Calculated properties

| Formula | Symmetry | Case | Theory | Remark | Result | lab value |
|---|---|---|---|---|---|---|
| Mg2TiGeO6 | R3 | neutral Mg vacancy (site 2 of 2), 40-atom cell | PBEsol | - | calculated maximum gap around the Fermi energy 3.209 eV; calculated HOMO-LUMO gap 0.000 eV | - |
| alpha-quartz SiO2 | - | boron dopant on a silicon site, 16.7% B | B3LYP | - | calculated maximum gap around the Fermi energy 6.216 eV; calculated HOMO-LUMO gap 0.000 eV; total spin moment ms of the cell 1 μ_B; maximum local spin moment 0.237 μ_B | undoped SiO2 (quartz, P3121): band gap = 9.0 eV (approximate) |
| Ge2SbAlTe5 | P3m1 | neutral Te vacancy (next to 3 Ge and 3 Sb), 36-atom cell | LDA | - | calculated maximum gap around the Fermi energy 0.262 eV; calculated HOMO-LUMO gap 0.000 eV | - |
| Ge3N4 | P31c | - | HSE06 | - | calculated maximum gap around the Fermi energy 3.737 eV; calculated HOMO-LUMO gap 3.737 eV | - |
| monoclinic Ga2Al2SnO8 | C2/m | neutral vacant gallium site, 39-atom cell | HSE06 | - | calculated maximum gap around the Fermi energy 2.098 eV; calculated HOMO-LUMO gap 0.920 eV; total spin moment ms of the cell 3 μ_B; maximum local spin moment 0.825 μ_B | - |
| orthorhombic InAlPSb | Pmm2 | neutral aluminum-on-indium antisite, 32-atom cell | r2SCAN | - | calculated maximum gap around the Fermi energy 0.618 eV; calculated HOMO-LUMO gap 0.618 eV | - |
| CoCO3 | R-3c | - | PBEsol | not the ground state; doubtful | calculated maximum gap around the Fermi energy 0.910 eV | - |
| scheelite-type YAsO4 | - | - | HSE06@PBE | - | calculated maximum gap around the Fermi energy 6.038 eV; calculated HOMO-LUMO gap 6.038 eV | - |
| GaAl2As3 | P3m1 | Mg substituting for Ga, 1 in 4 | PBEsol | - | calculated maximum gap around the Fermi energy 1.100 eV; calculated HOMO-LUMO gap 0.000 eV | - |
| trigonal ZrSiC2 | P3m1 | boron dopant on a carbon site (site 2 of 6), 1 in 24 | HSE06 | - | calculated maximum gap around the Fermi energy 0.619 eV; calculated HOMO-LUMO gap 0.000 eV; total spin moment ms of the cell 1 μ_B; maximum local spin moment 0.232 μ_B | - |
| orthorhombic ScPb2NbO6 | Amm2 | - | PBEsol | - | calculated maximum gap around the Fermi energy 2.480 eV; calculated HOMO-LUMO gap 2.480 eV | ScPb2NbO6 (alloy, Pm-3m): band gap = 3.2 eV (optical absorption edge) |
| rhombohedral PbAl2SnO6 | R3 | - | HSE06@PBE | doubtful | calculated maximum gap around the Fermi energy 2.309 eV | - |
| rhombohedral KYS2 | R-3m | chlorine dopant on a sulfur site, 1 in 26 | r2SCAN | - | calculated maximum gap around the Fermi energy 2.791 eV; calculated HOMO-LUMO gap 0.000 eV | KYS2 (R-3m): band gap = 4.01 eV (doped, band edge in photoluminescence excitation) |
| orthorhombic Mg2Cd2Se3Te | Pmm2 | neutral oxygen at an interstitial site, 32-atom cell | r2SCAN | - | calculated maximum gap around the Fermi energy 1.598 eV; calculated HOMO-LUMO gap 1.598 eV | - |
| w-BN | P6_3mc | neutral native boron interstitial, 48-atom cell | PBE0@PBE | doubtful | calculated maximum gap around the Fermi energy 2.505 eV | undoped BN (h-BN, P63/mmc): band gap = 5.9 eV (approximate) |
| tetragonal AlBN2 | P-4m2 | neutral vacant boron site, 64-atom cell | PBEsol | - | calculated maximum gap around the Fermi energy 2.772 eV; calculated HOMO-LUMO gap 0.094 eV | - |